At the hybrid DFT (HSE06) level, trigonal CdZnSe2 in P3m1, no. 156 shows a calculated band gap of 1.65 eV. In experiments on CdZnSe2 (alloy, F-43m), the band gap is 2.1 eV (experimental value quoted from Adachi's 2009 compilation).
At the DD-r²SCANH with spin-orbit coupling level, monoclinic NaPa3O8 in C2/m, no. 12 shows a calculated band gap of 5.03 eV.
According to r²SCAN+rVV10, tetragonal YTl6H in P4/nmm, no. 129 has a calculated band gap of 0.00 eV.
According to DD-r²SCANH with spin-orbit coupling, tetragonal Cu4TiS4 in I-42m, no. 121 has a calculated band gap of 2.28 eV.
According to hybrid DFT (HSE06), orthorhombic Cu2SiS3 in Cmc2_1, no. 36 has a calculated band gap of 2.50 eV. Measurements on Cu2SiS3 (Cc) find a band gap of 2.56 eV (powder).
At the DD-r²SCANH with spin-orbit coupling level, rhombohedral BiGaO3 in R3c, no. 161 shows a calculated band gap of 4.39 eV.
At the DFT (r2SCAN) level, Na2Sr(CO3)2 in R3 shows a calculated band gap of 4.35 eV.
According to DFT (r2SCAN), hexagonal Sc2SnTe in P-6m2, no. 187 has a calculated band gap of 0.00 eV.
According to DFT (r2SCAN), hexagonal La3CuSnO7 in P6_3, no. 173 has a calculated band gap of 2.05 eV.
At the hybrid DFT (HSE06) level, orthorhombic MgInCl3 in Cmcm, no. 63 shows a calculated band gap of 3.24 eV.
According to hybrid DFT (HSE06), hexagonal RbP4O6Br in P6/mmm, no. 191 has a calculated band gap of 4.05 eV.
At the GW (G0W0@r²SCAN) level, SbB5As4O20 in I-4 (start: r²SCAN) shows a calculated band gap of 7.22 eV.
At the DFT (r2SCAN) level, ZnAl2P4 in P21/c shows a calculated band gap of 0.77 eV.
According to hybrid DFT (HSE06), RaHBr in P-6m2 has a calculated band gap of 4.04 eV.
According to r²SCAN+U, trigonal Cs2LiCoF6 in P-3m1, no. 164 has a calculated band gap of 3.85 eV.
At the DFT (r2SCAN) level, tetragonal NaLiTa2O6 in P4_2/nmc, no. 137 shows a calculated band gap of 3.41 eV.
According to hybrid DFT (HSE06), PbHfS3 in R3c has a calculated band gap of 1.96 eV.
At the hybrid DFT (HSE06) level, rhombohedral KScTe2 in R3m, no. 160 shows a calculated band gap of 1.61 eV.
According to hybrid DFT (HSE06), orthorhombic Rb2LiNbO4 in Cmc2_1, no. 36 has a calculated band gap of 5.51 eV.
According to hybrid DFT (HSE06), orthorhombic LiCaN in Pnma, no. 62 has a calculated band gap of 2.42 eV.
According to hybrid DFT (HSE06), monoclinic Lu3Ag2AuO6 in C2/m, no. 12 has a calculated band gap of 3.62 eV.
According to hybrid DFT (HSE06), cubic Na3SbTe3 in P2_13, no. 198 has a calculated band gap of 2.08 eV.
According to hybrid DFT (HSE06), hexagonal BaLaAgBr6 in P-6, no. 174 has a calculated band gap of 4.42 eV.
At the DD-r²SCANH with spin-orbit coupling level, tetragonal Cd2AuAlTe4 in I-42m, no. 121 shows a calculated band gap of 1.30 eV.
According to DFT (r2SCAN), CsCl-type LiTl has a calculated band gap of 0.00 eV.
At the DFT (r2SCAN) level, tetragonal K2Cd2SnAs in P4mm, no. 99 shows a calculated band gap of 0.00 eV.
At the r²SCAN+rVV10 level, AgGaTe2 in I-42d shows a calculated band gap of 0.78 eV. When it is measured, the band gap is 1.32 eV (chalcopyrite, 298 K, direct).
At the hybrid DFT (HSE06) level, rhombohedral AgZnScSe3 in R3m, no. 160 shows a calculated band gap of 1.46 eV.
At the r²SCAN+rVV10 level, tetragonal SrZn2Ge2 in I4/mmm, no. 139 shows a calculated band gap of 0.00 eV. As measured, it has a band gap of 0 eV (metallic, no gap).
According to hybrid DFT (HSE06), Ba2NF in I41/amd has a calculated band gap of 1.16 eV.
According to an optimally tuned hybrid with spin-orbit coupling, trigonal LaSbSiO6 in P312, no. 149 has a calculated band gap of 6.89 eV.
At the hybrid DFT (HSE06) level, olivine-type Ca2SiSe4 shows a calculated band gap of 3.46 eV.